## silicon diselenide [Ibam, no. 72]
PET-MAD-S 1.6 (machine-learned potential) results
average volume per atom: 29.0 Å³/atom

## BaSrSeTe [R3m]
SCAN results
average volume per atom: 37.0 Å³/atom

## In5Ga2Sb3As4 [R3m, no. 160], -3.6% uniaxial strain along [0001]
CHGNet 0.3.0 (machine-learned potential) results
average volume per atom: 30.3 Å³/atom

## TiPt2S2Se4 [P3m1], at 4 GPa
GFN1-xTB (tight binding) results
average volume per atom: 17.3 Å³/atom

## Ru2Si [Fm-3m], at 12 GPa
MS1 results
average volume per atom: 13.8 Å³/atom

## AlAs [P42/mnm], -3.6% uniaxial strain along [110]
DFT (PBEsol) results
average volume per atom: 23.7 Å³/atom
observed: unstrained AlAs (F-43m): volume 22.67 Å³/atom (diffraction)

## V2WSi2 (vanadium tungsten silicide) [P4/mbm, no. 127]
r2SCAN meta-GGA results
average volume per atom: 13.4 Å³/atom

## PdO2F [C222_1, no. 20]
HSE06 hybrid DFT results
average volume per atom: 12.0 Å³/atom